As measured, BaTiO3 (P4mm) has a volume of 12.85 Å³/atom (diffraction). Calculations on tetragonal BaTiO3 (P4mm) with revPBE+U yield an atomic volume of 13.8 A^3/atom.
With PET-MAD-S 1.6 (machine-learned potential), we obtain for CdZnSeTe (P3m1) (-3% uniaxial strain along [1-100]) an atomic volume of 28.3 A^3/atom.
Calculations on ZrFe2SrO6 (#123) with PBEsol yield an atomic volume of 10.2 A^3/atom.
In the lab, unstrained SnAg8Se6 (Pmn21) shows a volume of 22.80 Å³/atom (diffraction). With r2SCAN, we obtain for beta-SnAg8Se6 (+1.5% isotropic strain within the (001) plane) an atomic volume of 23.4 A^3/atom.
Calculations on HfZrSr2O6 (#123) (at 8 GPa) with r2SCAN yield an atomic volume of 13.5 A^3/atom.
With rigid-ion Morse (force field), we obtain for Sn2ZnMgO6 (#146) (+1% isotropic strain within the (0001) plane) an atomic volume of 11.5 A^3/atom.
As measured, unstrained AlTaO4 (Pbcn) has a volume of 10.06 Å³/atom (diffraction). With PET-OMat-S (machine-learned potential), we obtain for AlTaO4 (Pbcn) (+1% uniaxial strain along [010]) an atomic volume of 10.3 A^3/atom.
With rev-vdW-DF2, we obtain for Sn5CdMg2O8 (#6) an atomic volume of 17.6 A^3/atom.
With GFN1-xTB (tight binding), we obtain for WS3 (Pm-3m) an atomic volume of 25.4 A^3/atom.
Calculations on Ta2Hf (#227) with PBEsol yield an atomic volume of 19.4 A^3/atom.
Calculations on CoCdMgO3 (#156) with MACE-MPA-0 (machine-learned potential) yield an atomic volume of 13.7 A^3/atom.
With PBEsol, we obtain for InGaAlN3 (P3m1) an atomic volume of 12.4 A^3/atom.
With GFN1-xTB (tight binding), we obtain for Pt3Zr2Se10 (#164) (remark: doubtful: it relaxed to a cell whose proportions differ from the given one's by over 8%) an atomic volume of 20.7 A^3/atom.
Calculations on In3NAs2 (Imm2) (+1% biaxial strain in the (001) plane) with PET-OMAD-S+D3(BJ) (machine-learned potential) yield an atomic volume of 22.7 A^3/atom.
With CHGNet 0.3.0 (machine-learned potential), we obtain for BST50 (BaSrTi2O6) (#99) (+3% isotropic strain within the (001) plane) an atomic volume of 13.2 A^3/atom.
With PBEsol, we obtain for Cu3Ni (#65) an atomic volume of 11.0 A^3/atom.